Calculated properties

As1 Ca1 Mg1 P1 Sr1 (space group Cmc2₁) (pressure: 0.5 GPa) was studied in DFT (r2SCAN), where its volume per atom equals 25.7 Å³/atom.
Nb2W3C2N3 (space group P3m1) was studied in vdW-DF3-opt2, where its volume per atom equals 10.6 Å³/atom.
Within GFN1-xTB (tight binding), hexagonal-diamond Ge ((0001)-plane biaxial strain: +2.4%) is found to have a volume per atom of 25.2 Å³/atom. Experiment gives unstrained Ge (Fd-3m) a volume of 22.63 Å³/atom (298 K, diffraction).
Within DFT (PBEsol), Ba1 Cd3 S4 (space group P4/mmm) (pressure: 2 GPa) is found to have a volume per atom of 22.4 Å³/atom.
Within DFT (LDA), Ir1 Nb3 Ru2 (space group P4/mmm) is found to have a volume per atom of 15.3 Å³/atom.
Within hybrid DFT (HSE06), Al1 As2 Ga2 In1 N2 (space group Pm) is found to have a volume per atom of 17.3 Å³/atom.
Within hybrid DFT (HSE06), In2 Na2 S3 Se1 (space group C2) is found to have a volume per atom of 27.7 Å³/atom.
C3 Ti4 (space group C2/m) was studied in PET-MAD-S 1.6 (machine-learned potential), where its volume per atom equals 11.6 Å³/atom.
Au2 Cl6 Ra1 (space group Immm) was studied in PET-MAD-S 1.6 (machine-learned potential), where its volume per atom equals 28.1 Å³/atom.
Within r²SCAN+D3(BJ), Ga4 S2 Se1 Te1 (space group Cm) is found to have a volume per atom of 24.9 Å³/atom.
Mo1 Pd1 Ta2 (space group P4/mmm) was studied in DFT (r2SCAN), where its volume per atom equals 16.6 Å³/atom.
Within r²SCAN+rVV10, Al3 Co2 (space group P3̄m1) is found to have a volume per atom of 13.3 Å³/atom.
Bi1 Hf2 Na1 O6 (space group R3) was studied in SevenNet-0 (machine-learned potential), where its volume per atom equals 13.6 Å³/atom.
Within DFT (LDA), H1 Rb1 S1 (space group Cmcm) ((001)-plane biaxial strain: +2%) is found to have a volume per atom of 23.4 Å³/atom.
NbPtZn (space group P-6m2) was studied in hybrid DFT (HSE06), where its volume per atom equals 15.3 Å³/atom.
Ge1 Lu1 Ti1 (space group P4/nmm) was studied in hybrid DFT (HSE06), where its volume per atom equals 20.0 Å³/atom.
Ba1 Ca1 F2 (space group R3̄m) was studied in DFT (r2SCAN), where its volume per atom equals 26.3 Å³/atom.
Within r²SCAN+D3(BJ), Bi2 S2 Se1 (space group R3̄m) (uniaxially strained by -0.8% along [11̄00]) is found to have a volume per atom of 27.0 Å³/atom.
Within r²SCAN+SOC, Rb2Ca2H4ClF (space group I4/mmm) is found to have a volume per atom of 20.3 Å³/atom.
Al4 Mo2 Y1 (space group I4/mmm) was studied in TPSS, where its volume per atom equals 17.2 Å³/atom.
RbMg4Sb3 (space group R-3m) was studied in DFT (r2SCAN), where its volume per atom equals 31.5 Å³/atom.
Hf1 Nb2 Si6 (space group C222) was studied in hybrid DFT (HSE06), where its volume per atom equals 14.9 Å³/atom.
Al3 Sc1 (space group R3̄m) was studied in PET-OMAD-S (machine-learned potential), where its volume per atom equals 16.9 Å³/atom.
Pb4GeSe3Te2 (space group R3m) was studied in hybrid DFT (HSE06), where its volume per atom equals 29.8 Å³/atom.
Within DFT (PBEsol), C1 N3 Ti4 (space group I4/mmm) is found to have a volume per atom of 9.4 Å³/atom.
Within DFT (r2SCAN), Ag1 In1 Mn1 Zn1 (space group P4mm) is found to have a volume per atom of 16.9 Å³/atom.
Within DFT (r2SCAN), Ga2 Pd1 Y1 (space group R3̄m) is found to have a volume per atom of 19.3 Å³/atom.
K2HgSiS3Se (space group Cm) was studied in DFT (r2SCAN), where its volume per atom equals 26.6 Å³/atom.
Within MS-B86bl, Li1 V3 (space group Cmmm) is found to have a volume per atom of 14.1 Å³/atom.
N1 W1 Zr1 (space group P31m) was studied in r²SCAN+rVV10, where its volume per atom equals 13.7 Å³/atom.
CuC₂NH₂Br (space group P1̄) ((010)-plane biaxial strain: +2.4%) was studied in r²SCAN+D3(BJ), where its volume per atom equals 13.5 Å³/atom. In the lab, unstrained CuC2NH2Br (P-1) shows a volume of 13.89 Å³/atom (120 K, diffraction).
Ga1 N2 Sc1 (space group P3m1) (uniaxially strained by -3% along [11̄00]) was studied in hybrid DFT (HSE06), where its volume per atom equals 12.8 Å³/atom.